DFT results

Calculations on Cd4Se3Te (#156) ((0001) in-plane biaxial strain of -2.4%) with bond-order (force field) yield a V/N of 28.2 Å³ per atom.

Calculations on delta2-MoN ((0001) in-plane biaxial strain of +1%) with PET-OMat-S (machine-learned potential) yield a V/N of 10.2 Å³ per atom. Experimentally, unstrained MoN (P63mc) has a volume of 10.01 Å³/atom (diffraction).

With PET-OMAD-S (machine-learned potential), we obtain for Pb2SSe (#123) a V/N of 27.1 Å³ per atom.

Calculations on Cd2HgSe3 (#119) with r²SCAN yield a V/N of 29.2 Å³ per atom.

With GGA-PBE, we obtain for SiGe (#166) a V/N of 22.1 Å³ per atom.

With rVV10, we obtain for CdI2 (#137) a V/N of 41.0 Å³ per atom. In the lab, CdI2 (P3m1) shows a volume of 35.47 Å³/atom (diffraction).

Calculations on MgAg2In (#225) with GGA-PBE yield a V/N of 19.5 Å³ per atom.

With LDA, we obtain for HfPtSe4 (#12) a V/N of 21.6 Å³ per atom.